Computed values

As measured, Co3Sn2S2 (R-3m) has an ordered moment of 0.3 μB (rhombohedral shandite, for Co, earlier transport measurements as cited). According to GGA-PBEsol, Co$_3$Sn$_2$S$_2$ (space group R$\bar{3}$m, #166) has a max. atomic spin moment m$_s$ of 0.317 Bohr magnetons.

According to PET-OMat-S (machine-learned potential), PdCuP (space group P$\bar{6}$2m, #189) has a lowest Γ-point phonon frequency excluding acoustic modes (imaginary reported as negative) of 44.08 cm^-1.

At the GGA-PBEsol level, ordered SnS$_{1.5}$Se$_{0.5}$ (space group Imm2, #44) (+1.2% [100] uniaxial strain) shows a volume of 24 Å^3/atom.

At the PBE0@PBE level, a freestanding sheet of Sb$_3$GaSe$_4$Te$_2$ (+1.5% in-plane biaxial strain) shows a calculated band gap E$_g$ of 1.4 eV.

At the PET-OMat-S (machine-learned potential) level, B2 ScAl (remark: without LO-TO splitting) shows a highest-frequency Γ mode without LO–TO splitting of 278 cm^-1.

According to GGA-PBEsol, Y$_3$AlIn$_2$N$_6$ (space group P31m, #157) has a volume of 16 Å^3/atom.

At the PET-OMAD-S+D3(BJ) (machine-learned potential) level, ordered Mg$_{0.5}$Zn$_{0.5}$O (space group P4/mmm, #123) (-1.6% [110] uniaxial strain) shows a volume of 9 Å^3/atom.

Experiment gives unstrained CaAgAs (P-62m) a volume of 21.32 Å³/atom (diffraction). At the PBE+D3(BJ) level, CaAgAs (space group P-62m) (+0.8% biaxial strain in the (0001) plane) shows a volume of 21 Å^3/atom.

According to r²SCAN, orthorhombic TiNiSi (-1% equibiaxial strain in (001)) has a near-Fermi-level density of states (DOS, window half-width ≈ 0.4 eV) of 0.466 states/eV per atom.

At the revPBE+D3(BJ) level, cubic perovskite LAO (-2% equibiaxial strain in (001)) shows an energy difference ΔE with respect to the unstrained lattice of 11.11 meV/atom and an average in-plane stress (tensile positive) of -8.572 GPa.

According to GGA-PBEsol, RuIrGeSi (space group P4mm, #99) has a bulk modulus K of 241 GPa.

At the SevenNet-0 (machine-learned potential) level, NbSi$_4$C$_5$ (space group I$\bar{4}$m2, #119) (+0.5% [001] uniaxial strain) shows an energy difference ΔE with respect to the unstrained lattice of 0.149 meV/atom and a σ (uniaxial, tension positive) of 0.847 GPa.

According to HSE06@PBE, ordered Sn$_{0.75}$Ge$_{0.25}$O$_2$ (space group Pmmm, #47) has a calculated minimum direct band gap of 2.535 eV.

At the PET-OMat-S (machine-learned potential) level, MoSiC2 (space group P-4m2) (+3% biaxial strain in the (001) plane) shows a volume of 12 Å^3/atom.

At the PBE+U level, Na$_2$Co$_2$B$_2$O$_7$ (space group P$\bar{3}$1c, #163) shows a formation enthalpy of -2.0 eV atom⁻¹.

Experimentally, InSb (F-43m) has a formation enthalpy of -0.158 eV/atom. According to revTPSS, wurtzite indium(III) antimonide (space group P6$_3$mc, #186) has a formation enthalpy of 0.0 eV atom⁻¹.

As measured, unstrained ZnS (2H, P63mc) has a = 3.819, c = 6.246 Å. As measured, unstrained ZnS (wurtzite 2H, P63mc) has a density of 4.09 g/cm³ (X-ray density). According to GGA-PBEsol, wurtzite zinc sulphide (+0.75% equibiaxial strain in (10$\bar{1}$0)) has a unit-cell parameter c of 6.258 angstrom, a ρ$_{calc}$ of 4.166 g/cm^3, a mean NN distance of 2.323 angstrom, a minimum first-shell coordination distance d$_{min}$ of S of 2.323 angstrom, a largest S–ligand distance in the first coordination shell of 2.334 angstrom and an out-of-plane strain normal to (10$\bar{1}$0) of -0.617 %.

At the r²SCAN level, HfNb3S8 (space group I-42m) (remark: doubtful) shows a near-Fermi-level density of states (DOS, window half-width ≈ 0.4 eV) of 0.735 states/eV per atom.

At the r²SCAN level, AsNbSe4 (space group Cmmm) shows a volume of 25 Å^3/atom.

According to optB88-vdW, ScSbSe$_2$Te (space group R3m, #160) has a calculated minimum direct band gap of 0.800 eV.

At the SCAN level, cubic boron arsenide (space group F$\bar{4}$3m, #216) (ε$_{biax}$ = +1% in the (001) plane, all other strains zero) shows an energy difference ΔE with respect to the unstrained lattice of 2.559 meV/atom and an average in-plane stress (tensile positive) of 3.546 GPa.

In the lab, unstrained LiNbO3 (trigonal, R3c) shows a band gap of 4.2 eV (single crystal). At the HSE06@PBE level, LN (space group P4mm, #99) (strained +3.38% in shear between [001] and [110]) shows a calculated band gap E$_g$ of 3.8 eV.

At the GGA-PBEsol level, Cd2OS (space group P3m1) shows a volume of 20 Å^3/atom.

According to r²SCAN, Ba$_3$CoGaO$_6$ (space group R$\bar{3}$c, #167) has a total magnetic moment per atom of 0.0 μB/atom.